cinnabar-type mercury telluride was studied in G0W0 with spin-orbit coupling, where its calculated bandgap energy equals 0.9 eV. In the lab, HgTe (phase not stated) shows a band gap of 0.0 eV (zero-gap material).

Within HSE06, CaBi₂ [Cmcm] is found to have a calculated bandgap energy of 0.0 eV. As measured, CaBi2 (Cmcm) has a band gap of 0 eV (a metal, no gap).

Within HSE06, P₂TeO₇ [P1] is found to have a calculated bandgap energy of 5.3 eV.

KAgPtF₆ [P3m1] was studied in HSE06, where its calculated bandgap energy equals 4.5 eV.

Within r2SCAN+rVV10, BaAtI [P4/nmm] is found to have a calculated bandgap energy of 3.1 eV.

Pb₃SF₄ [R3̄m] was studied in PBE, where its calculated bandgap energy equals 2.1 eV.

Within r2SCAN, KInI2 [P4/mmm] is found to have a calculated bandgap energy of 1.8 eV.

Y₂Ni₉Al₈ [R3̄m] (spin polarization neglected) was studied in r2SCAN, where its calculated bandgap energy equals 0.0 eV.

Li3CaF5 [Cmcm] was studied in r2SCAN, where its calculated bandgap energy equals 8.0 eV.

Gd2CS [R-3m] was studied in PBE, where its calculated bandgap energy equals 0.0 eV.

lithium orthothiosilicate (Li₄SiS₄) [P4₂/nmc] was studied in HSE06, where its calculated bandgap energy equals 4.9 eV.

bismuth monobromide (BiBr) [C2/m] was studied in r2SCAN+rVV10, where its calculated bandgap energy equals 0.8 eV.

Within PBE, CsCuWSe4 [I-4] is found to have a calculated bandgap energy of 1.3 eV.

Within an optimally tuned hybrid with spin-orbit coupling, Bi₃O₄I [P4/mmm] is found to have a calculated bandgap energy of 2.3 eV.

Within r2SCAN+D4, montroydite (HgO) [Pnma] is found to have a calculated bandgap energy of 1.6 eV. In the lab, it shows a band gap of 2.2 eV.

rubidium tetrabromopalladate (Rb₂PdBr₄) [C2/m] was studied in HSE06, where its calculated bandgap energy equals 2.8 eV.